Within GGA-PBEsol, BaO$_3$PbPd [Imm2] (at 2.5 GPa) (remark: doubtful) is found to have a density of states within about 0.2 eV of the Fermi energy of 0.123 states/eV per atom. A two-dimensional structure of Cl$_2$ORu (both in-plane lattice constants changed by +1%) was studied in GGA-PBE, where its density of states within about 0.2 eV of the Fermi energy equals 0.271 states/eV per atom, its E(ε) − E(0) equals 2.887 meV/atom and its mean in-plane 2D stress (positive = tensile) equals 1.523 N/m. Within WC, TaCo2 [Fd-3m] is found to have a density of states within about 0.2 eV of the Fermi energy of 1.542 states/eV per atom and a highest spin magnetic moment among all atomic sites of 0.000 μ_B. O$_4$Pb$_2$Ru [I4/mmm] was studied in r²SCAN, where its density of states within about 0.2 eV of the Fermi energy equals 0.526 states/eV per atom. Within r²SCAN, SnCSi6 [R3m] (+1.5% biaxial strain in the (0001) plane) (remark: doubtful) is found to have a density of states within about 0.2 eV of the Fermi energy of 0.056 states/eV per atom. CoNiCu [P3m1] was studied in LAK, where its density of states within about 0.2 eV of the Fermi energy equals 0.689 states/eV per atom, its average v$_F$ equals 4.134 10⁵ m/s, its spin polarisation near the Fermi level equals -62.40 % and its highest spin magnetic moment among all atomic sites equals 2.032 μ_B. cubic perovskite BiO$_3$Rb (in the CsBiO$_3$ lattice) was studied in SCAN, where its density of states within about 0.2 eV of the Fermi energy equals 0.437 states/eV per atom. As$_2$In$_4$NP [P-42m] (at 1 GPa) was studied in optB88-vdW (remark: doubtful), where its density of states within about 0.2 eV of the Fermi energy equals 0.070 states/eV per atom. Experiment gives Sn (Fd-3m) a C11 of 69 GPa (inelastic neutron scattering), a C12 of 29 GPa (diamond) and a C44 of 36.2 GPa (semiconducting form). Experiment gives Sn (I41/amd) a Young's modulus of 49.9 GPa (cast). Experiment gives Sn (tetragonal, I41/amd) a shear modulus of 18.4 GPa. alpha-tin was studied in r²SCAN, where its density of states within about 0.2 eV of the Fermi energy equals 0.030 states/eV per atom, its Hill-averaged shear modulus G$_H$ equals 25.33 GPa, its Hill-averaged Young's modulus equals 63.45 GPa, its elastic stiffness c11 equals 66.53 GPa, its elastic stiffness c12 equals 30.79 GPa and its elastic stiffness c44 equals 32.01 GPa. Within r²SCAN, Pb2SnGe [P-4m2] is found to have a density of states within about 0.2 eV of the Fermi energy of 0.172 states/eV per atom, an average v$_F$ of 6.623 10⁵ m/s, a Hill-averaged shear modulus G$_H$ of 17.79 GPa, a Hill-averaged Young's modulus of 46.15 GPa, an elastic stiffness c11 of 64.02 GPa and an elastic stiffness c12 of 19.99 GPa. Within LDA, AlCu [Fd-3m] is found to have a density of states within about 0.2 eV of the Fermi energy of 0.396 states/eV per atom and an average v$_F$ of 8.304 10⁵ m/s. AuPt [Pm-3m] was studied in WC, where its density of states within about 0.2 eV of the Fermi energy equals 0.760 states/eV per atom and its average v$_F$ equals 4.278 10⁵ m/s.